Computed values

monoclinic SnSi3Ge6 [Cm], +3.38% shear deformation between [010] and [100]
functional: r²SCAN
E_strain: 3.528 meV per atom
shear stress: 1.453 GPa

K2PdH6 [Fm-3m]
functional: r2SCAN+D3(BJ)-ATM
lowest ω_opt(Γ) (< 0 if imaginary): 122.8 1/cm
average high-frequency dielectric constant: 2.793
directionally averaged long-wavelength refractive index: 1.671
ne − no: 0.000

Hf4RhIn [P4/mmm]
functional: GGA-PBEsol
lowest ω_opt(Γ) (< 0 if imaginary): 57.86 1/cm
phonon resistivity ρph perpendicular to c at T = 300 K: 30.07 micro-ohm cm
phonon-limited resistivity along the c axis at 300 K: 106.5 micro-ohm cm
electron-phonon mass enhancement parameter λ: 0.464
conduction-electron mean free path at 300 K: 4.464 nm

cubic MnSn [P2_13]
functional: r²SCAN
mean atomic volume: 19.5 Å³/atom

cubic nickel disilicide [Fm-3m], under biaxial strain of +3.6% in the (111) plane
functional: LDA
lowest ω_opt(Γ) (< 0 if imaginary): 262.6 1/cm

rhombohedral BaSrAuZn [R3m]
functional: HSE06
ΔHf: -0.45 eV atom⁻¹

orthorhombic ZrTaO4F [P222_1]
functional: HSE06
ΔHf: -3.30 eV atom⁻¹

cubic BaSr3Pd [Pm-3m]
functional: PET-OMAD-S (machine-learned potential)
bulk modulus B0: 20 GPa

monoclinic CdSbS2Br [C2/m]
functional: GGA-PBEsol
computed band-gap energy: 1.55 eV

Y6Co4NiPd [I4/mmm], -1.2% uniaxial strain along [100]
functional: HSE06
net magnetization: 0.19 μB per atom

hexagonal Sr3AlPO3 [P6_3/mmc]
functional: GGA-PBEsol
computed band-gap energy: 0.76 eV

orthorhombic boron nitride [Fmm2]
functional: r2SCAN+rVV10
mean atomic volume: 8.9 Å³/atom
measured: BN (F-43m): volume = 5.91 Å³/atom (diffraction)

PbSn3Se4 [Cmmm]
functional: vdW-DF3-opt2
mean atomic volume: 27.7 Å³/atom

orthorhombic sulfur [Cmcm], 2 GPa
functional: r2SCAN+D3(BJ)
lowest ω_opt(Γ) (< 0 if imaginary): 78.69 1/cm

orthorhombic ScTiW [Imma]
functional: GGA-PBEsol
longitudinal sound speed in the polycrystalline material: 4.564 km s⁻¹
transverse sound velocity vt of the polycrystalline aggregate: 1.977 km s⁻¹
θD from elastic constants: 252.1 K

cubic In8P7As [F-43m]
functional: AM05
remark: doubtful: it includes the strain energy of another functional's geometry
ΔHf: -0.21 eV atom⁻¹

monoclinic cadmium orthogermanate [C2/m], in the unit cell of Cd2SnO4
functional: SevenNet-l3i5+D3(BJ) (machine-learned potential)
remark: without LO-TO splitting
ω_max(Γ): 594 1/cm

orthorhombic Ca3CdO4 [Pmmm]
functional: LDA
ΔHf: -3.06 eV atom⁻¹

monoclinic Ge2STe [Cm], under biaxial strain of +0.5% in the (100) plane
functional: PBEsol on HSE06 bands+SOC
300 K electron mobility averaged over x, y and z: 383.3 cm2/V·s
average electron mobility in the strained plane at 300 K: 330.6 cm2/V·s
cross-plane electron mobility (normal to the strained plane, 300 K): 488.6 cm2/V·s
one-third of the trace of the hole mobility tensor at 300 K: 1206 cm2/V·s
in-plane averaged hole mobility μh (strained plane, T = 300 K): 1004 cm2/V·s
μp normal to the strained plane at 300 K: 1612 cm2/V·s

wurtzite beryllium oxide [P6_3mc]
functional: MS-B86bl
mean atomic volume: 7.0 Å³/atom
measured: volume = 6.90 Å³/atom (diffraction)

tetragonal cobalt distannide [I4/mcm], uniaxial strain ε = +1.5% along [110]
functional: GGA-PBEsol
D(E) averaged from about 0.2 eV below to about 0.2 eV above EF: 0.486 states/eV per atom
E_strain: 2.286 meV per atom
uniaxial tensile stress (negative in compression): 2.768 GPa

orthorhombic AsOF [Pna2_1], uniaxial strain ε = +2% along [001]
functional: rVV10
remark: doubtful: it relaxed to a cell whose proportions differ from the given one's by over 8%
computed band-gap energy: 3.77 eV

trigonal MgCdSnS3 [P3m1]
functional: GLLB-SC
directionally averaged hole effective mass (harmonic mean): 0.620 m₀

tetragonal Al2TeSe4 [I4/m]
functional: GGA-PBEsol
bulk modulus B0: 24 GPa